Simulation summary

Compound; Symmetry; Case; Theory; Remark; Result; measured
Ta2MoWC3; R3m; -; r²SCAN; -; "phonon-limited basal-plane resistivity at 300 K 64.47 μΩ cm; e-ph resistivity at 300 K (I ∥ c) 105.2 μΩ cm; e-ph coupling constant 1.231; electron mean free path λ (300 K) 1.701 nm"; -
ZnIn2; I4/mcm, tetragonal; in the unit cell of AgIn2; r²SCAN; -; "phonon-limited basal-plane resistivity at 300 K 14.28 μΩ cm; e-ph resistivity at 300 K (I ∥ c) 15.15 μΩ cm; e-ph coupling constant 1.006; electron mean free path λ (300 K) 6.388 nm"; -
CoAuIn3; P3m1, trigonal; 9 GPa; r²SCAN; -; "phonon-limited basal-plane resistivity at 300 K 6.808 μΩ cm; e-ph resistivity at 300 K (I ∥ c) 13.74 μΩ cm; e-ph coupling constant 0.131; electron mean free path λ (300 K) 23.83 nm"; -
MgAgCu2; P4/mmm; on the lattice of MgRhCu2; r²SCAN; -; "phonon-limited basal-plane resistivity at 300 K 2.964 μΩ cm; e-ph resistivity at 300 K (I ∥ c) 3.378 μΩ cm; e-ph coupling constant 0.189; electron mean free path λ (300 K) 25.11 nm"; -
AuPd4In; P3m1, trigonal; in the unit cell of AuAg4In; r²SCAN; -; "phonon-limited basal-plane resistivity at 300 K 29.98 μΩ cm; e-ph resistivity at 300 K (I ∥ c) 45.50 μΩ cm; e-ph coupling constant 0.476; electron mean free path λ (300 K) 4.677 nm"; -
ZnScSe2; P4/mmm, tetragonal; in the unit cell of MgScSe2; GGA-PBEsol; -; "phonon-limited basal-plane resistivity at 300 K 24.77 μΩ cm; e-ph resistivity at 300 K (I ∥ c) 31.23 μΩ cm; e-ph coupling constant 0.475; electron mean free path λ (300 K) 5.512 nm"; -
Hf2SbS; R3m, rhombohedral; -; r²SCAN; doubtful; "phonon-limited basal-plane resistivity at 300 K 62.36 μΩ cm; e-ph resistivity at 300 K (I ∥ c) 56.87 μΩ cm; e-ph coupling constant 1.159; electron mean free path λ (300 K) 2.218 nm"; -
ScRhPt2; P4/mmm, tetragonal; in the unit cell of ScRhAu2; GGA-PBEsol; -; "phonon-limited basal-plane resistivity at 300 K 15.94 μΩ cm; e-ph resistivity at 300 K (I ∥ c) 17.10 μΩ cm; e-ph coupling constant 0.405; electron mean free path λ (300 K) 5.657 nm"; -
PdCu3; P63/mmc, hexagonal; -; GGA-PBEsol; -; "phonon-limited basal-plane resistivity at 300 K 3.129 μΩ cm; e-ph resistivity at 300 K (I ∥ c) 2.954 μΩ cm; e-ph coupling constant 0.120; electron mean free path λ (300 K) 29.79 nm"; -
BaAgO2; P4/mmm; -; GGA-PBEsol; -; "phonon-limited basal-plane resistivity at 300 K 13.12 μΩ cm; e-ph resistivity at 300 K (I ∥ c) 1304 μΩ cm; e-ph coupling constant 0.270; electron mean free path λ (300 K) 12.36 nm"; -
TiTa2Al4; I4/mmm; -; r²SCAN; doubtful; "phonon-limited basal-plane resistivity at 300 K 53.90 μΩ cm; e-ph resistivity at 300 K (I ∥ c) 44.27 μΩ cm; e-ph coupling constant 0.179; electron mean free path λ (300 K) 10.05 nm"; -
Hf2InS; R3m, rhombohedral; in the unit cell of Ti2InS; GGA-PBEsol; -; "phonon-limited basal-plane resistivity at 300 K 20.41 μΩ cm; e-ph resistivity at 300 K (I ∥ c) 66.78 μΩ cm; e-ph coupling constant 0.388; electron mean free path λ (300 K) 5.939 nm"; -
Hf2Zr3Cu; P4/mmm, tetragonal; -; r²SCAN; -; "phonon-limited basal-plane resistivity at 300 K 51.35 μΩ cm; e-ph resistivity at 300 K (I ∥ c) 84.75 μΩ cm; e-ph coupling constant 0.790; electron mean free path λ (300 K) 2.421 nm"; -
Ti4RuPd; P4/mmm, tetragonal; -; r²SCAN; -; "phonon-limited basal-plane resistivity at 300 K 18.29 μΩ cm; e-ph resistivity at 300 K (I ∥ c) 31.72 μΩ cm; e-ph coupling constant 0.313; electron mean free path λ (300 K) 6.830 nm"; -
Nb2PtNi; I4/mmm, tetragonal; -; r²SCAN; -; "phonon-limited basal-plane resistivity at 300 K 13.47 μΩ cm; e-ph resistivity at 300 K (I ∥ c) 12.15 μΩ cm; e-ph coupling constant 0.423; electron mean free path λ (300 K) 6.706 nm"; -
CaF2-type CoSi2; -; under uniaxial strain of -3% in the [111] direction, other dimensions fixed; r²SCAN; -; "phonon-limited basal-plane resistivity at 300 K 8.441 μΩ cm; e-ph resistivity at 300 K (I ∥ c) 8.368 μΩ cm; e-ph coupling constant 0.382; electron mean free path λ (300 K) 11.61 nm"; unstrained CoSi2 (Fm-3m): resistivity 15 μΩ cm (single crystal, 298 K, high residual resistivity from defects)
W3IrPt2; P4/mmm; on the lattice of Nb3IrPt2; GGA-PBEsol; -; "phonon-limited basal-plane resistivity at 300 K 30.79 μΩ cm; e-ph resistivity at 300 K (I ∥ c) 64.92 μΩ cm; e-ph coupling constant 0.701; electron mean free path λ (300 K) 4.988 nm"; -
Lu4C2SSe; P-6m2; -; GGA-PBEsol; doubtful; "phonon-limited basal-plane resistivity at 300 K 54.25 μΩ cm; e-ph resistivity at 300 K (I ∥ c) 137.2 μΩ cm; e-ph coupling constant 0.170; electron mean free path λ (300 K) 13.01 nm"; -
TiMoCAs; P-6m2, hexagonal; -; r²SCAN; -; "phonon-limited basal-plane resistivity at 300 K 64.43 μΩ cm; e-ph resistivity at 300 K (I ∥ c) 51.44 μΩ cm; e-ph coupling constant 0.763; electron mean free path λ (300 K) 3.053 nm"; -
TaV; P4/nmm, tetragonal; (4+4) SL; r²SCAN; doubtful; "phonon-limited basal-plane resistivity at 300 K 24.69 μΩ cm; e-ph resistivity at 300 K (I ∥ c) 42.70 μΩ cm; e-ph coupling constant 1.179; electron mean free path λ (300 K) 2.296 nm"; Ta0.5V0.5 (alloy, Im-3m): electron–phonon coupling constant 0.558 (by McMillan's formula, McMillan formula)
Zr2Au; I4/mcm; -; GGA-PBEsol; -; "phonon-limited basal-plane resistivity at 300 K 89.98 μΩ cm; e-ph resistivity at 300 K (I ∥ c) 55.57 μΩ cm; e-ph coupling constant 0.951; electron mean free path λ (300 K) 1.697 nm"; -
YCo2BSi; I4mm, tetragonal; in the unit cell of ScCo2BSi; GGA-PBEsol; -; "phonon-limited basal-plane resistivity at 300 K 12.21 μΩ cm; e-ph resistivity at 300 K (I ∥ c) 5.216 μΩ cm; e-ph coupling constant 0.201; electron mean free path λ (300 K) 13.87 nm"; -
VWC; P31m, trigonal; in the unit cell of TiWC; GGA-PBEsol; -; "phonon-limited basal-plane resistivity at 300 K 46.32 μΩ cm; e-ph resistivity at 300 K (I ∥ c) 33.82 μΩ cm; e-ph coupling constant 0.477; electron mean free path λ (300 K) 3.260 nm"; -
BaCaMo2N2; P-4m2, tetragonal; -; r²SCAN; -; "phonon-limited basal-plane resistivity at 300 K 17.92 μΩ cm; e-ph coupling constant 0.282; electron mean free path λ (300 K) 9.709 nm"; -